Calculated properties

Compound  Space group  System  measured  Functional  Remark  Result
scheelite-type BaMoO4  I41/a  Sb substituting for Mo, 1 in 8  undoped BaMoO4 (I41/a): band gap = 4.43 eV (Urbach fit of absorption edge)  HSE06  -  calculated largest eigenvalue gap in the neighborhood of the Fermi level 4.735 eV; calculated energy of the lowest unoccupied state relative to the highest occupied state 0.502 eV; net spin magnetisation per cell 1 μB; highest spin magnetic moment among all atomic sites 0.205 μB
In$_{3}$Sc$_{4}$YN$_{8}$  No. 6  -  -  ωB97X  -  calculated largest eigenvalue gap in the neighborhood of the Fermi level 6.903 eV; calculated energy of the lowest unoccupied state relative to the highest occupied state 6.903 eV
SnGe3Se8  C2  -  -  CAM-B3LYP  -  calculated largest eigenvalue gap in the neighborhood of the Fermi level 5.128 eV; calculated energy of the lowest unoccupied state relative to the highest occupied state 5.128 eV
MgCd3S4  P3m1  -  -  PBE0  -  calculated largest eigenvalue gap in the neighborhood of the Fermi level 3.208 eV; calculated energy of the lowest unoccupied state relative to the highest occupied state 3.208 eV
CdAg$_{2}$SiS$_{4}$  No. 31  substitutional copper on the cadmium site (Cu$_{Cd}$), 1-in-4 replacement  undoped CdAg2SiS4 (Pmn21): band gap = 2.56 eV (powder, diffuse reflectance)  r2SCAN+rVV10  doubtful: the moment doesn't fit the electron count, so bands are partly filled on this k-mesh  calculated largest eigenvalue gap in the neighborhood of the Fermi level 1.528 eV; calculated energy of the lowest unoccupied state relative to the highest occupied state 0.000 eV
Bi$_{2}$Au$_{3}$Na$_{2}$Rb  No. 166  substitutional cesium on the rubidium site (Cs$_{Rb}$), 1-in-4 replacement  -  HSE06  -  calculated largest eigenvalue gap in the neighborhood of the Fermi level 0.468 eV; calculated energy of the lowest unoccupied state relative to the highest occupied state 0.468 eV
potassium tantalate (KTaO$_{3}$)  No. 221  substitutional sulfur on the oxygen site (S$_{O}$), 4.17% S substitution  undoped KTaO3 (Pm-3m): band gap = 3.4 eV  r2SCAN  -  calculated largest eigenvalue gap in the neighborhood of the Fermi level 2.298 eV; calculated energy of the lowest unoccupied state relative to the highest occupied state 2.298 eV
CdP2  Pna21  Co substituting for P (site 2 of 2), 1 in 16  undoped CdP2 (P43212): band gap = 2.06 eV (single crystal, 300 K)  HSE06  -  calculated largest eigenvalue gap in the neighborhood of the Fermi level 1.325 eV; calculated energy of the lowest unoccupied state relative to the highest occupied state 1.325 eV